DFT results

Cs2KCuF6 double perovskite, -1.6% equibiaxial strain in (111) by PBEsol+D3(BJ) → net magnetization 0.20 μB per atom
NaLiCoSnO4 in P2/m, no. 10 by HISS → net magnetization 0.38 μB per atom
Mg2LiNi in P4/mmm, no. 123, cell parameters taken from Mg2PdNi by r2SCAN meta-GGA → net magnetization 0.00 μB per atom
ScCo2Pb in Fm-3m, no. 225 by DFT-LDA → net magnetization 0.26 μB per atom
NiAu2In in P4/mmm, no. 123, cell parameters taken from PdAu2In by GGA-PBEsol → net magnetization 0.00 μB per atom
SrCrF6 in P312, no. 149, cell parameters taken from SrMoF6 by HISS → net magnetization 0.25 μB per atom
CuCdHgAs2O8 in P1 by DFT-LDA → net magnetization 0.00 μB per atom
TiPt2Se4Te2 in P-3m1, no. 164 by r2SCAN meta-GGA → net magnetization 0.03 μB per atom
NaRuF6 in R-3, no. 148 by MS1 → net magnetization 0.38 μB per atom
ReFe2In in Fm-3m, on the lattice of MnFe2In by WC → net magnetization 0.48 μB per atom
SrPdMnGe2 in F222, no. 22 by PBEsol+SOC → net magnetization 0.62 μB per atom
CePdBi in P63/mmc by r2SCAN meta-GGA → net magnetization 0.34 μB per atom
Co2Fe3 in C2/m, no. 12, +2.4% equibiaxial strain in (001) by N12 → net magnetization 2.18 μB per atom
InMnSn in P4/nmm, no. 129 by GGA-PBEsol → net magnetization 0.95 μB per atom
manganese fluorotitanate in Fm-3m, no. 225, uniaxially strained by -1% along [111] by DD-RSH-CAM → net magnetization 0.62 μB per atom
SbCrF6 in R-3, no. 148 by r²SCAN+rVV10 → net magnetization 0.38 μB per atom
Gd2La2O3N in Pm, no. 6 by GGA-PBEsol → net magnetization 1.70 μB per atom
Cs2NiBr5 in I4mm, no. 107 by r2SCAN meta-GGA → net magnetization 0.12 μB per atom
B2 CoFe in Pm-3m, -1.2% biaxial strain in the (110) plane by GGA-PBEsol → net magnetization 2.24 μB per atom; vs expt.: unstrained CoFe (CsCl type (B2), Pm-3m): saturation moment per atom = 2.35 μB (atomically ordered)
ScTiFe4 in F-43m by r2SCAN meta-GGA (remark: doubtful) → net magnetization 1.13 μB per atom
BaVNiP2 in I-4m2, no. 119, +1.6% equibiaxial strain in (110) by GGA-PBEsol → net magnetization 0.19 μB per atom
NaBaAgVSe4 in I-4 by HSE06 hybrid DFT → net magnetization 0.12 μB per atom
BaMnWO6 in P312, -2% uniaxial strain along [11-20] by HSEsol → net magnetization 0.33 μB per atom
pyrochlore Lu2V2O7, under 9 GPa by r2SCAN meta-GGA → net magnetization 0.18 μB per atom; vs expt.: Lu2V2O7 (Fd-3m): net moment = 0.176 μB/atom (at 5 K, by magnetisation measurements, on a polycrystal)